DFT results

compound	symmetry	case	functional	result	measured
Pb3BrF5	Pmn21	-	PBE	density 7.44 g/cm³; energy above competing phases 37 meV/atom; cohesive energy 3.88 eV/atom	-
VBC	#63	-	r2SCAN	net moment 0.00 μB per atom	-
K3ZnPH2	R3m	-	r2SCAN	volume 23.5 Å³ per atom	-
monoclinic zinc metasilicate pyroxene	-	-	r2SCAN	density 4.24 g/cm³; energy above competing phases 28 meV/atom; cohesive energy 5.40 eV/atom	ZnSiO3 (amorphous): density = 3.86 g/cm³ (glass)
LiScF4 (lithium scandium tetrafluoride)	#13	-	r2SCAN	density 3.16 g/cm³; cohesive energy 5.40 eV/atom	-
TlCuFe2Te4	#42	-	r²SCAN+rVV10	volume 32.6 Å³ per atom	-
LiAl(CN2)2	#12	-	HSE06, on the structure from r²SCAN, of the electrons alone, at long wavelengths	refractive index in HSE06 1.848; birefringence in HSE06 0.582	-
YAgZn2Te4	#156	-	r²SCAN+rVV10	volume 29.7 Å³ per atom	-
CeZr2Si2H	#123	-	PBE	net moment 0.00 μB per atom	-
CoSbS (cobalt sulfoantimonide)	#29	-	r²SCAN+rVV10	net moment 0.00 μB per atom	-
TlAgS	#129	-	HSE06	computed least direct gap 1.50 eV	-
Cs2VCl5	P4/mmm	-	r²SCAN+U	net moment 0.00 μB per atom	-
ZrTe (zirconium monotelluride)	#194	-	r2SCAN	shear modulus 56 GPa; Young's modulus 141 GPa	-
NaBeNbO4	I-4	-	HSE06	net moment 0.00 μB per atom	-
cubic double perovskite strontium gallium tantalate	-	-	PBE	volume 12.7 Å³ per atom	Sr2GaTaO6 (I4/m): volume = 12.27 Å³/atom (298 K, diffraction)
AsF5 (arsenic(V) fluoride)	#194	scheme: MBD, parts: molecules	PBE+MBD	volume in PBE+MBD 16.13 Å³ per atom; lattice energy in PBE+MBD 29.3 kJ/mol	volume = 15.42 Å³/atom (diffraction)
Na2ZrS3	#71	-	rev-vdW-DF2	volume 20.3 Å³ per atom	-
NaNiMoF6	R3	-	r²SCAN+U	volume 13.4 Å³ per atom	-
VMnFeGe	F-43m	-	r2SCAN	net moment 1.01 μB per atom	-
HfFe2Si2	#139	-	r2SCAN	net moment 0.00 μB per atom	-
TiRh6B3	#186	-	r2SCAN	energy of formation -0.51 eV per atom	-
ZrMnFe3P2	#31	-	r2SCAN	density 6.98 g/cm³; cohesive energy 4.87 eV/atom; states at Fermi level 0.565 per eV per atom	-
Ca(OH)2·5H2O	#1	-	r²SCAN+D3	density 1.90 g/cm³; energy above competing phases 23 meV/atom	-
CuGaBr4	#112	-	PBE	computed band gap 1.51 eV	-